r2SCAN+U run on Na₅Mn₄O₁₀ (space group P1, triclinic) finished: cell volume per atom = 10.4 Å3/atom
r2SCAN+rVV10 run on Ca₂ZnMn₃N₄ (space group P3m1, trigonal) finished: cell volume per atom = 12.4 Å3/atom
r²SCAN run on Y₃PtIn₅ (space group P6̄2m, hexagonal), nonmagnetic calculation finished: cell volume per atom = 24.0 Å3/atom
r2SCAN+rVV10 run on BaSiO₂S (space group P2₁2₁2₁, orthorhombic) finished: cell volume per atom = 20.1 Å3/atom
r²SCAN run on Y₅Hf₂C₂N₅ (space group R3̄m, rhombohedral), nonmagnetic calculation finished: cell volume per atom = 14.1 Å3/atom
r2SCAN+rVV10 run on SrVF₆ (space group R3̄, rhombohedral) finished: cell volume per atom = 12.2 Å3/atom
r2SCAN+rVV10 run on CsPb2Br5 (space group P4/mbm) finished: cell volume per atom = 34.6 Å3/atom
r2SCAN+rVV10 run on CsNbMo2S6 (space group Amm2) finished: cell volume per atom = 24.2 Å3/atom
r2SCAN+rVV10 run on antiperovskite rubidium auride oxide (space group Pm3̄m, cubic) finished: cell volume per atom = 32.4 Å3/atom [experiment: volume 33.29 Å³/atom (diffraction)]
r2SCAN+U run on RbCoO₂ (space group Pna2₁, orthorhombic) finished: cell volume per atom = 16.4 Å3/atom
r2SCAN+rVV10 run on Na₆PdI₆Br₂ (space group Fm3̄m, cubic) finished: cell volume per atom = 31.6 Å3/atom
r²SCAN run on NaFeO₃ (space group Pm3̄m, cubic) finished: cell volume per atom = 10.1 Å3/atom
r²SCAN run on Mg₂Rh₂Zn₃Pb (space group P6₃/mmc, hexagonal), nonmagnetic calculation finished: cell volume per atom = 18.0 Å3/atom
r2SCAN+U+rVV10 run on titanium borate (TiBO₃) (space group C2/c, monoclinic) finished: cell volume per atom = 9.4 Å3/atom [experiment: TiBO3 (R-3c): volume 9.42 Å³/atom (diffraction)]
r²SCAN run on FeSbTe (space group P2₁/c, monoclinic) finished: cell volume per atom = 21.4 Å3/atom
GGA-PBE run on CsVO₂Se (space group Cmc2₁, orthorhombic) finished: cell volume per atom = 32.3 Å3/atom
HSE run on Ba₃Tm₄O₉ (space group R3, rhombohedral) finished: cell volume per atom = 16.2 Å3/atom [experiment: volume 16.51 Å³/atom (diffraction)]
r2SCAN+rVV10 run on RbTaBr₆ (space group R3̄, rhombohedral) finished: cell volume per atom = 31.7 Å3/atom
r2SCAN+U run on MnTaO3F (space group Pmn21) finished: cell volume per atom = 12.2 Å3/atom
r²SCAN run on lithium hexafluoroferrate (Li₃FeF₆) (space group R3̄, rhombohedral) finished: cell volume per atom = 10.3 Å3/atom
r²SCAN run on ScWB₄ (space group Pmmm, orthorhombic) finished: cell volume per atom = 9.1 Å3/atom
r2SCAN+rVV10 run on YAsTe (space group P4/nmm, tetragonal) finished: cell volume per atom = 24.9 Å3/atom
r²SCAN run on CaTi₂Se₄ (space group C2/m, monoclinic) finished: cell volume per atom = 23.1 Å3/atom
r²SCAN run on Li₅NiSb₂ (space group P6̄m2, hexagonal) finished: cell volume per atom = 18.1 Å3/atom
r²SCAN run on LaCd₃As₃ (space group P6₃/mmc, hexagonal) finished: cell volume per atom = 26.5 Å3/atom
GGA-PBE run on Ba₂CuO₂Br (space group R3̄m, rhombohedral) finished: cell volume per atom = 26.6 Å3/atom [experiment: volume 25.94 Å³/atom (diffraction)]
r²SCAN run on Ca₂ZrTeO₆ (space group R3, rhombohedral) finished: cell volume per atom = 13.7 Å3/atom
GGA-PBE run on Ho₃Al₁₀ (space group Immm, orthorhombic) finished: cell volume per atom = 19.5 Å3/atom
r²SCAN run on Zr₃Cd (space group P4/mmm, tetragonal) finished: cell volume per atom = 22.6 Å3/atom
r²SCAN run on NaCu4Te3 (space group P-6m2) finished: cell volume per atom = 22.1 Å3/atom
r²SCAN run on Li₄LaNi₂N₃ (space group R3̄m, rhombohedral) finished: cell volume per atom = 12.3 Å3/atom
GGA-PBE run on MgMn3C (space group Pm-3m) finished: cell volume per atom = 12.1 Å3/atom